Calculated properties

[r²SCAN] Ba2AlO3Br in P4/nmm (remark: without LO-TO splitting): top optical phonon = 714 cm-1
[GGA-PBEsol] SrGaAlS4 in P4/nbm, with the lattice vectors of SrGaAlSe4 (remark: without LO-TO splitting): top optical phonon = 461 cm-1
[GGA-PBEsol] LaZrC in Pmmn (remark: without LO-TO splitting): top optical phonon = 513 cm-1
[PET-OMat-S (machine-learned potential)] CaSrGe in F-43m (remark: without LO-TO splitting): top optical phonon = 152 cm-1
[GGA-PBEsol] D019 Fe3Ga in P6_3/mmc, -0.8% biaxial strain parallel to (10-10) (remark: without LO-TO splitting): top optical phonon = 316 cm-1
[r2SCAN+D3(BJ)-ATM] KLuO2 in P6_3/mmc (remark: without LO-TO splitting): top optical phonon = 516 cm-1
[r²SCAN] Ga3SbN3As in P3m1, with the lattice vectors of Ga3AlN3As (remark: without LO-TO splitting): top optical phonon = 626 cm-1
[r²SCAN] ScAlN2 in P-4m2, -2% biaxial strain in the (001) plane (remark: without LO-TO splitting): top optical phonon = 694 cm-1
[PBEsol+D3(BJ)] MgO2 in Pa-3, -0.5% biaxial strain parallel to (001) (remark: without LO-TO splitting): top optical phonon = 918 cm-1
[r²SCAN] CaO2 in Pna2_1, -1% biaxial strain parallel to (001) (remark: without LO-TO splitting): top optical phonon = 890 cm-1
[r²SCAN] TaCu3 in Pm-3m, on the lattice of VCu3 (remark: without LO-TO splitting): top optical phonon = 213 cm-1
[GGA-PBEsol] MoNAs in C2/m (remark: without LO-TO splitting): top optical phonon = 544 cm-1
[GGA-PBEsol] Cd4HgS5 in I-4m2 (remark: without LO-TO splitting): top optical phonon = 286 cm-1
[MACE-MPA-0 (machine-learned potential)] V3N2 in R-3c (remark: without LO-TO splitting): top optical phonon = 518 cm-1
[GFN1-xTB (tight binding)] GeSi3 in P2/m (remark: without LO-TO splitting): top optical phonon = 444 cm-1; vs experimental value: Si0.75Ge0.25 (diamond-type random alloy, Fd-3m): highest zone-centre phonon 502 cm⁻¹ (film, 300 K, Raman scattering)
[r²SCAN] La2PdCuGe2 in P-6m2, +2.4% uniaxial strain along [1-100] (remark: without LO-TO splitting): top optical phonon = 219 cm-1
[PET-OMat-S (machine-learned potential)] VCo2Zn in P4/mmm (remark: without LO-TO splitting): top optical phonon = 274 cm-1
[PET-OMAD-S (machine-learned potential)] Sc3Y2N5 in Immm (remark: without LO-TO splitting): top optical phonon = 624 cm-1
[GGA-PBEsol] Ga3AlP2As2 in Pmm2, under 1 GPa (remark: without LO-TO splitting): top optical phonon = 425 cm-1
[PET-OMat-S (machine-learned potential)] La2Cu2SbP in P-6m2 (remark: without LO-TO splitting): top optical phonon = 260 cm-1
[PET-OMat-S+D3(BJ) (machine-learned potential)] Ba3PtO4 in I4/mmm, +0.5% biaxial strain parallel to (001) (remark: without LO-TO splitting): top optical phonon = 597 cm-1
[HSE06] LaNi3Cu2 in P6/mmm, +2.4% biaxial strain parallel to (0001) (remark: without LO-TO splitting): top optical phonon = 281 cm-1
[r²SCAN] MgBiO3 in R-3 (remark: without LO-TO splitting): top optical phonon = 586 cm-1
[r²SCAN] Ag2HgGeSe4 in I-42m (remark: without LO-TO splitting): top optical phonon = 265 cm-1
[PET-OMat-S (machine-learned potential)] MnCo2Sn in Fm-3m, +3% biaxial strain in the (001) plane, other dimensions held (remark: without LO-TO splitting): top optical phonon = 214 cm-1
[BEEF-vdW] Ni2AgSb in Fm-3m, with the lattice vectors of Ni2CuSb (remark: without LO-TO splitting): top optical phonon = 230 cm-1
[r²SCAN] GeSe2 in I-42d, -1.5% biaxial strain parallel to (110) (remark: without LO-TO splitting): top optical phonon = 298 cm-1
[GGA-PBEsol] Ga2Al2N3P in P3m1, -0.8% biaxial strain in the (0001) plane (remark: without LO-TO splitting): top optical phonon = 716 cm-1
[r²SCAN] Al5P4Sb in I-4 (remark: without LO-TO splitting): top optical phonon = 429 cm-1
[SevenNet-0 (machine-learned potential)] ZrPtAl in P63/mmc (remark: without LO-TO splitting): top optical phonon = 314 cm-1
[r²SCAN] RbClF2 in C2/m, with the lattice vectors of CsClF2 (remark: without LO-TO splitting): top optical phonon = 440 cm-1
[GGA-PBEsol] Y2Ir2In in Immm, -1.5% biaxial strain parallel to (100) (remark: without LO-TO splitting): top optical phonon = 197 cm-1